PET-OMat-S (machine-learned potential) run on monoclinic Co-Ni-Pt-Cu compound Co2NiPtCu6 (Pm, No. 6) finished: E_f = 0.03 eV atom⁻¹
HSE06 hybrid DFT run on cubic Mg2Pd6B (magnesium palladium boride) (Fm-3m, No. 225) (remark: doubtful: it includes the strain energy of another functional's geometry) finished: E_f = -0.76 eV atom⁻¹
r2SCAN+rVV10 run on rhombohedral Sr-Ca-Ni-Zn compound SrCaNiZn (R3m, No. 160) finished: E_f = -0.14 eV atom⁻¹
DFT (PBEsol) run on hexagonal MnRhAs (manganese rhodium arsenide) (P63mc, No. 186) finished: E_f = -0.23 eV atom⁻¹
r2SCAN+D3(BJ) run on monoclinic ZrMoS2Te2 (Cm, No. 8) finished: E_f = -0.89 eV atom⁻¹
HSE06 hybrid DFT run on triclinic AlGa3P2As2 (P-1, No. 2) finished: E_f = -0.34 eV atom⁻¹
HSE06 hybrid DFT run on CuZrP2 (P4/nmm) (remark: doubtful: it includes the strain energy of another functional's geometry) finished: E_f = -0.88 eV atom⁻¹
r2SCAN-L run on tetragonal V3C2 (vanadium carbide) (P4/mbm, No. 127) finished: E_f = -0.44 eV atom⁻¹
DFT (PBEsol) run on tetragonal Pd-Au-Zn compound Pd3AuZn4 (P4/mmm, No. 123) finished: E_f = -0.48 eV atom⁻¹
PET-OMAD-S (machine-learned potential) run on orthorhombic La3Pt3P2 (lanthanum platinum phosphide) (Cmcm, No. 63) finished: E_f = -1.29 eV atom⁻¹
DFT-LDA run on rhombohedral CsBr3 (cesium bromide) (R-3m, No. 166) (remark: doubtful: it includes the strain energy of another functional's geometry) finished: E_f = -1.31 eV atom⁻¹ [lab value: CsBr3 (Pnma): formation enthalpy -432.6 kJ/mol (298.15 K, National Bureau of Standards evaluation of measurements)]
rVV10 run on monoclinic Mo3S4Te2 (Cm, No. 8) finished: E_f = -0.68 eV atom⁻¹
BLYP run on orthorhombic Zr2ScRhCu2Al3 (Amm2, No. 38) (remark: doubtful: it includes the strain energy of another functional's geometry) finished: E_f = -0.60 eV atom⁻¹
MS-PBEl run on monoclinic MgBeHg8S4Se6 (C2, No. 5) (remark: doubtful: it includes the strain energy of another functional's geometry) finished: E_f = -0.31 eV atom⁻¹
DFT (PBEsol) run on orthorhombic Mn-Fe-Pt-Ni compound MnFe2Pt4Ni4 (Immm, No. 71) finished: E_f = -0.14 eV atom⁻¹
PET-OMat-S (machine-learned potential) run on monoclinic Co-Rh-Ni-Cu compound Co3RhNi4Cu6 (Pm, No. 6) finished: E_f = 0.04 eV atom⁻¹
r2SCAN meta-GGA run on hexagonal Pd-Al-Sn compound Pd6AlSn2 (P-62m, No. 189) finished: E_f = -0.63 eV atom⁻¹
HSE06 hybrid DFT run on Pb8Mg2TeS5Se4 (Amm2) finished: E_f = -0.66 eV atom⁻¹
DFT-LDA run on GaSi3C3N (Pm) finished: E_f = -0.42 eV atom⁻¹
r2SCAN meta-GGA run on monoclinic Sc8TeSe7 (C2/m, No. 12) finished: E_f = -1.75 eV atom⁻¹
DFT-LDA run on hexagonal ScSH (P-6m2, No. 187) (remark: doubtful: it includes the strain energy of another functional's geometry) finished: E_f = -1.63 eV atom⁻¹
DFT (PBEsol) run on orthorhombic Mo2C (molybdenum carbide) (Pnnm, No. 58) finished: E_f = -0.20 eV atom⁻¹ [lab value: Mo2C (hexagonal, P63/mmc): formation enthalpy -11 kcal/mol]
DFT (PBEsol) run on monoclinic Al6P5Sb (C2, No. 5) finished: E_f = -0.47 eV atom⁻¹
optB88-vdW run on orthorhombic Hf3Ti2C5 (hafnium titanium carbide) (Immm, No. 71) (remark: doubtful: it includes the strain energy of another functional's geometry) finished: E_f = -1.07 eV atom⁻¹
PET-OMat-S (machine-learned potential) run on BaCu2Ga5 (Immm) finished: E_f = -0.27 eV atom⁻¹
vdW-DF2 run on orthorhombic V-Cr-Fe-Pd compound VCrFe10Pd4 (Cmmm, No. 65) (remark: doubtful: it includes the strain energy of another functional's geometry) finished: E_f = 0.12 eV atom⁻¹
HSE06+D3(BJ) run on monoclinic In4Ga4Se7Te (Pm, No. 6) (remark: doubtful: it includes the strain energy of another functional's geometry) finished: E_f = -0.57 eV atom⁻¹
r2SCAN+D3(BJ) run on orthorhombic BaGa2Se4 (barium gallium selenide) (Cccm, No. 66) finished: E_f = -1.28 eV atom⁻¹
PET-OMAD-S (machine-learned potential) run on orthorhombic In3Ga2As3Sb2 (Imm2, No. 44) finished: E_f = -0.15 eV atom⁻¹
DFT (PBEsol) run on monoclinic Pb6STeSe4 (Cm, No. 8) finished: E_f = -0.50 eV atom⁻¹
OFR2 run on hexagonal Y3AgAl3Ge2 (yttrium silver aluminum germanide) (P-62m, No. 189) (remark: doubtful: it includes the strain energy of another functional's geometry) finished: E_f = -0.67 eV atom⁻¹
DFT (PBEsol) run on orthorhombic Ti-Re-Mo compound Ti5Re2Mo (Pmm2, No. 25) finished: E_f = -0.19 eV atom⁻¹